NaSi3BO8 (space group P-1) by revPBE+D3 => average volume per atom 11.4 Å^3/atom [measured: volume = 11.33 Å³/atom (diffraction)]